Formula, Symmetry, Case, Functional, Result, observed
SrNiBr₆, #148, -, HSE06, theoretical Eg^dir 1.412 eV; Hill shear modulus 7.75 GPa; Young's modulus E in the Hill approximation 20.71 GPa; second-order elastic constant C11 30.31 GPa; second-order elastic constant C12 12.35 GPa; second-order elastic constant C13 16.89 GPa, -
CsRb₂CdF₅, #71, -, HLE17, theoretical Eg^dir 6.337 eV, -
CaCdOS, P63mc, +1% uniaxial strain along [0001], HSE06, theoretical Eg^dir 2.775 eV, -
beta-indium monoselenide, -, -2% strain applied along the [0001] axis, r²SCAN+D3(BJ), theoretical Eg^dir 0.727 eV, "unstrained InSe (P63/mmc): band gap 1.27 eV (300 K, optical absorption)"
LiVSe₂, #160, (0001) plane strained biaxially by -0.75%, M11-L, theoretical Eg^dir 0.483 eV, -
BaCuSeF, P4/nmm, -, PBEsol, theoretical Eg^dir 1.344 eV, "band gap 3.0 eV (P4/nmm, 298 K, bulk, undoped)"
ordered Cd₀.₆Mg₀.₄S₀.₂Te₀.₈, #8, -, HSE12s, theoretical Eg^dir 2.016 eV, -
C₇H₃F₂P, #11, -, HSE06+D3(BJ), theoretical Eg^dir 3.649 eV, -
C28H18N6, P-1, -, HSE06+D3(BJ), theoretical Eg^dir 0.480 eV, -
Pb₂HgS₂Br₂, #12, at the lattice parameters of Pb₂HgS₂I₂, HSE06, theoretical Eg^dir 3.142 eV, -
ZnSe (zinc selenide), #186, -1.6% strain applied along the [112̄0] axis, HSE06, theoretical Eg^dir 2.464 eV, unstrained ZnSe (F-43m): band gap 2.6 eV (300 K)
delafossite LaCuO₂, -, "(112̄0)-plane biaxial strain: +3%, cell clamped out of plane", r²SCAN0, theoretical Eg^dir 5.093 eV, -